Calculated properties

We ran DFT (PBEsol) on Cu2Sb-type manganese aluminum germanide and found that its lattice parameter a is 3.848 Å, its c-axis lattice parameter is 5.829 Å, its crystal density is 5.947 g/cc, its mean distance to the closest neighbouring atom is 2.506 Å, its shortest center-to-vertex distance in the Al coordination polyhedron is 2.519 Å and its longest Al–neighbour distance in the first coordination sphere is 2.723 Å. Measurements on it find a = 3.914, c = 5.933 Å (Cu2Sb type) and a density of 5.65 g/cm³ (tetragonal). We ran Stillinger-Weber (force field) on cubic cadmium monosulfide (space group F-43m, #216) (uniaxially strained by -1% along [001]) and found that its atomic volume is 24.7 Å^3/atom. Measurements on unstrained CdS (F-43m) find a volume of 24.81 Å³/atom (diffraction). When trigonal Ta2NbP3 (space group P-3m1, #164) is calculated with PET-OMat-S (machine-learned potential), the Voigt–Reuss–Hill shear modulus is 72.32 GPa, the Young's modulus (Voigt–Reuss–Hill average) is 190.8 GPa, the elastic constant C11 is 267.6 GPa, the elastic constant C12 is 109.7 GPa, the elastic constant C13 is 148.6 GPa and the elastic constant C33 is 233.5 GPa. We ran DFT-LDA on monoclinic VCuI2H (space group P2/m, #10) and found that its net magnetic moment μ is 0.00 Bohr magnetons per atom. When monoclinic PdP2 (palladium diphosphide) (space group C2/c, #15) is calculated with DFT-LDA (remark: doubtful: the gap is so narrow that the bands may be inverted), the CBM effective mass is 0.12 mₑ. When SnGeO2 (space group P4/nmm) is calculated with rev-vdW-DF2, the atomic volume is 16.1 Å^3/atom. When tetragonal HfO2 (hafnium(IV) oxide) (space group P42/nmc, #137) (pressure: 12 GPa) is calculated with DFT-LDA (remark: without LO-TO splitting), the highest phonon wavenumber at q = 0 (without LO–TO splitting) is 731 cm-1. In the lab, HfO2 (P21/c) at ambient pressure shows a highest zone-centre phonon of 773 cm⁻¹ (Raman scattering). We ran HSE06 hybrid DFT on cubic WCl6 (tungsten(VI) chloride) (space group Im-3m, #229) (ε_biax = +0.5% in the (001) plane) and found that its calculated minimum direct band gap is 2.776 eV. When a 2D sheet of Zr4S5Te2Se is calculated with DFT (PBEsol) (remark: doubtful), the work function is 5.21 eV. We ran r²SCAN+rVV10 on tetragonal SnZnO2 (space group P4mm, #99) (remark: doubtful) and found that its c-axis lattice parameter is 4.569 Å. When orthorhombic SrCaPCl (space group Pmmm, #47) (keeping the SrCaPBr lattice) is calculated with DFT (PBEsol) (remark: without LO-TO splitting), the highest phonon wavenumber at q = 0 (without LO–TO splitting) is 215 cm-1. When Pt6GeSi2 (space group P-6) is calculated with r2SCAN meta-GGA, the lattice parameter a is 6.535 Å, the c-axis lattice parameter is 3.617 Å, the crystal density is 16.13 g/cc, the mean distance to the closest neighbouring atom is 2.457 Å, the shortest center-to-vertex distance in the Ge coordination polyhedron is 2.417 Å and the longest Ge–neighbour distance in the first coordination sphere is 2.417 Å. When orthorhombic HfZrO4 (hafnium zirconate) (space group Pban, #50) is calculated with DFT (PBE), the CBM effective mass is 0.87 mₑ. When monoclinic GeSn2N4 (space group P21/m, #11) (uniaxially strained by +1.5% along [001]) is calculated with r2SCAN meta-GGA (remark: doubtful), the directionally averaged hole effective mass (harmonic mean) is 4.442 mₑ. We ran DFT (PBEsol) on tetragonal Ta3Si5 (space group P4/mmm, #123) (pressure: 15 GPa) and found that its D(E) averaged from about 0.2 eV below to about 0.2 eV above EF is 0.741 states/eV per atom. We ran DFT (PBE) on orthorhombic SrCu2O3 (space group Cmmm, #65) (ε_biax = -3% in the (001) plane) and found that its longest Cu–neighbour distance in the first coordination sphere is 1.931 Å. When rhombohedral Mg2Zn3S3Se2 (space group R3m, #160) is calculated with PET-MAD-S 1.6 (machine-learned potential), the Voigt–Reuss–Hill shear modulus is 25.65 GPa and the Young's modulus (Voigt–Reuss–Hill average) is 67.56 GPa. When AlS (space group P63mc) (on the lattice of GaS) is calculated with r²SCAN+D3(BJ)-ATM, the minimum optical phonon frequency ω_min at the Γ point (imaginary modes negative) is 20.25 cm-1, the mean clamped-ion dielectric constant is 5.391, the n_avg (long-wavelength limit, mean over directions) is 2.322 and the birefringence (ne − no) is -0.297. When orthorhombic MgCd3Se4 (space group Amm2, #38) is calculated with MACE-MPA-0+D3(BJ) (machine-learned potential), the atomic volume is 28.2 Å^3/atom. When tetragonal SrCuHfO4 (space group I4mm, #107) (pressure: 7.5 GPa) is calculated with DFT (PBEsol), the D(E) averaged from about 0.2 eV below to about 0.2 eV above EF is 0.091 states/eV per atom. We ran r2SCAN meta-GGA on orthorhombic HfSnZr2O6S2 (space group Fmm2, #42) and found that its atomic volume is 14.8 Å^3/atom. When Zr4CAs4 (space group I4/mmm) (-2.4% biaxial strain in the (001) plane) is calculated with DFT (PBEsol), the ε⊥ (normal to the (001) plane) is 3.327 %. We ran MS2 on monoclinic Pb2SiSe4 (space group P21/c, #14) (uniaxially strained by +3% along [001]) and found that its calculated electronic band gap is 1.89 eV. We ran RPBE on a 2D sheet of CdTiCl6 (+2.4% in-plane biaxial strain) and found that its ionisation energy is 7.89 eV.